Calculated properties

When trigonal Pb$_3$Ge$_2$Si [P3m1] is calculated with PBEsol (remark: doubtful: it includes the strain energy of another functional's geometry), the formation enthalpy is 0.4 eV/atom.
When cubic ThO$_2$ [Fm$\bar{3}$m] (under biaxial strain of -2% in the (001) plane) is calculated with PBEsol+D3(BJ)-ATM, the volume per atom is 14 Å³/atom. Measurements on unstrained ThO2 (Fm-3m) find a volume of 14.63 Å³/atom (diffraction).
We ran r²SCAN on tetragonal CuBiOTe [P4/nmm] (under biaxial strain of +0.5% in the (001) plane) and found that its E$_{strained}$ − E$_{unstrained}$ is 0.346 meV/atom and its mean biaxial stress (tension positive) is 0.644 GPa.
When Ag2HgIn2S5 [P3m1] is calculated with r²SCAN+rVV10 (remark: doubtful), the DOS near E$_F$ (about ±0.4 eV) is 0.317 states/eV per atom.
When tetragonal SnSiC$_2$ [P$\bar{4}$m2] (lattice fixed to that of GeSiC$_2$) is calculated with LDA (remark: without LO-TO splitting), the top zone-centre optical mode is 866 cm⁻¹.
When Hg3STe2 [P3m1] (+0.75% uniaxial strain along [0001]) is calculated with PBEsol, the volume per atom is 32 Å³/atom.
When R8 Si (under biaxial strain of +1% in the (0001) plane) is calculated with PBE, the softest optical mode frequency at q = 0 (negative if unstable) is 133.9 cm⁻¹.
We ran PET-OMat-S (machine-learned potential) on trigonal NaAgCl$_2$ [P3m1] and found that its volume per atom is 23 Å³/atom.
When rhombohedral CoNiSi$_4$ [R$\bar{3}$m] (-0.75% [0001] uniaxial strain) is calculated with revTPSS, the DOS near E$_F$ (about ±0.2 eV) is 0.174 states/eV per atom.
When fcc Cu is calculated with SevenNet-l3i5 (machine-learned potential), the volume per atom is 12 Å³/atom. Measurements on it find a volume of 11.49 Å³/atom (180 K, diffraction).
We ran r²SCAN on rhombohedral LuAlO$_3$ [R32] and found that its formation enthalpy is -3.4 eV/atom.
When orthorhombic ZrCrS$_2$ [Pmm2] is calculated with MACE-MPA-0 (machine-learned potential) (remark: not the ground state), the formation enthalpy is -1.0 eV/atom.
We ran MACE-MPA-0 (machine-learned potential) on orthorhombic In$_4$PAs$_2$Sb [Pmm2] and found that its softest optical mode frequency at q = 0 (negative if unstable) is 43.65 cm⁻¹.
When K5AuCO [R3m] is calculated with PBE+D3(BJ), the volume per atom is 33 Å³/atom.
When orthorhombic Pt$_5$Ni$_3$ [Cmm2] is calculated with MACE-MPA-0 (machine-learned potential), the volume per atom is 14 Å³/atom.
We ran LDA on tetragonal NiSe [P4/nmm] (remark: doubtful: it includes the strain energy of another functional's geometry) and found that its formation enthalpy is -0.2 eV/atom. When NiSe (phase not stated) is measured, the formation enthalpy is -74.9 kJ/mol (298 K).
When trigonal Si$_2$CGe [P3m1] (+3% (0001) biaxial strain, out-of-plane dimension fixed) is calculated with PBE (remark: doubtful), the E$_{strained}$ − E$_{unstrained}$ is 19.63 meV/atom.
When tetragonal ZrSe$_2$ [I4$_1$/amd] is calculated with LDA, the volume per atom is 25 Å³/atom.
When trigonal VMoSSe₃ [P3m1] is calculated with HSE06, the magnetization M is 0.2 Bohr magnetons per atom.
When trigonal In$_4$Ga$_4$SSe$_7$ [P3m1] is calculated with LDA, the calculated minimum direct energy gap is 0.386 eV.
When monoclinic In$_2$GaAlP$_2$As$_2$ [Pm] (under biaxial strain of +3.6% in the (010) plane) is calculated with PBE, the volume per atom is 26 Å³/atom.
When tetragonal GeInSbSe$_4$ [I$\bar{4}$m2] is calculated with PET-OMAD-S (machine-learned potential), the formation enthalpy is -0.2 eV/atom.
We ran PET-OMat-S (machine-learned potential) on TaVC2 [P4/mmm] (remark: without LO-TO splitting) and found that its top zone-centre optical mode is 674 cm⁻¹.
When hexagonal SrGa$_2$ [P6/mmm] (+0.8% [1$\bar{1}$00] uniaxial strain) is calculated with PBEsol, the softest optical mode frequency at q = 0 (negative if unstable) is 70.86 cm⁻¹.
We ran PBEsol on trigonal Ti$_2$ZrCN$_2$ [P3m1] (uniaxially strained by +2% along [1$\bar{1}$00], zero transverse strain) and found that its DOS near E$_F$ (about ±0.2 eV) is 0.378 states/eV per atom, its E$_{strained}$ − E$_{unstrained}$ is 6.179 meV/atom and its uniaxial stress (+ tensile, − compressive) is 9.491 GPa.
We ran PBE on hexagonal HfSiC$_2$ [P6$_3$mc] (remark: doubtful) and found that its static dielectric constant is 16.
When orthorhombic Ag$_5$CuSn$_2$ [Pmm2] is calculated with MACE-MPA-0 (machine-learned potential), the formation enthalpy is 0.0 eV/atom.
We ran SevenNet-l3i5 (machine-learned potential) on PtSi [P63mc] (remark: doubtful: it relaxed to a cell whose proportions differ from the given one's by over 8%) and found that its E − E(Pnma) is 259.0 meV/atom.
We ran PBE0@PBE on monoclinic Ru$_2$GeSi [P2$_1$] (4.5 GPa) (remark: doubtful: the step to a band edge, which was taken from another method's bands, may not hold here) and found that its calculated minimum direct energy gap is 0.895 eV. In the lab, RuSi0.5Ge0.5 (alloy, P213) at ambient pressure shows a band gap of 0.2 eV (electrical transport).
We ran LDA on VFe2Al [Fm-3m] (remark: without LO-TO splitting) and found that its top zone-centre optical mode is 395 cm⁻¹.
When orthorhombic Pb$_2$ZrTiO$_6$ [Pmm2] is calculated with PBEsol, the volume per atom is 14 Å³/atom.
We ran PBE+D3(BJ) on trigonal In$_4$Te$_2$SeS [P3m1] and found that its calculated band gap is 0.2 eV.